DFT results

crystal	symmetry	system	theory	theoretical band gap [eV]	measured
fluorite HfO2	-	-	DFT (r2SCAN)	4.38	HfO2 (phase not stated): band gap = 5.9 eV
CuCo	P-6m2, #187	+1.5% biaxial strain parallel to (10-10)	DFT (r2SCAN)	0.00	-
Sc2O2Se	I4/mmm, #139	P = 6 GPa	HSEsol	1.97	-
MgZn3O4	P3m1	-2.25% biaxial strain in the (10-10) plane	PBE0@PBE	3.56	MgZn3O4 (alloy, P63mc): band gap = 3.83 eV (film, optical absorption)
AgNaO	F-43m, #216	+2% biaxial strain in (001), no Poisson relaxation	SCAN	0.00	-
SnZnAg6	Pmm2, #25	P = 2.5 GPa	PW91	0.00	-
Pd3Co3FeMn	Pmmm, #47	-	DFT (PBE)	0.00	-
Ge3Si5	P3m1, #156	-1.5% biaxial strain parallel to (0001)	GW (G0W0 from PBE)	0.77	-
HgPBr	Cm, #8	-	DFT (LDA)	0.00	-
MoSeTe	P-6m2, #187	-	HSE06@PBE	1.07	-
Al4AsSb3	Cm, #8	-0.75% biaxial strain parallel to (010)	PBE0	2.05	-
zinc-blende BP	F-43m, #216	-1.5% [111] uniaxial strain	HSE06@PBE	1.84	unstrained BP (adamantine, F-43m): band gap = 2.0 eV (300 K)
HfTi2V2N5	R-3m	-	DFT (r2SCAN)	0.00	-
α-cristobalite SiO2	P41212	-	DFT (LDA)	5.41	SiO2 (phase not stated): band gap = 9.0 eV (indirect)
WSSe	P3m1, #156	+1.5% [11-20] uniaxial strain	GFN1-xTB (tight binding)	1.14	WSSe (P3m1): optical gap = 1.89 eV (film, 1 layer, 4 K, reflectance contrast and photoluminescence)
Hg2Mg2SeTe3	Pmm2, #25	using the Cd2Hg2SeTe3 cell parameters	PBE0	1.73	-
Zn2PtTi	Fm-3m, #225	-	DFT (PBE)	0.00	-
rh-In2O3	-	-2% biaxial strain parallel to (0001)	HSE06@PBE	2.80	unstrained In2O3 (corundum (α), R-3c): optical gap = 3.7 eV
Ag2TaNbO6	R-3	-	mBJ	1.64	-
Sn2Si3Ge5	Imm2	-	PBE0@PBE	1.37	-
Ba3B2As4	P212121, #19	P = 8 GPa	HSE06@PBE	0.57	-
InSr2SbN4	C2/m, #12	-	DFT (LDA)	0.39	-
Ba3Pb2	P43212	-	hybrid DFT (HSE06)	0.61	-
WS2	-	two-dimensional structure, biaxial in-plane strain ε = +1.6%	GLLB-SC	1.90	-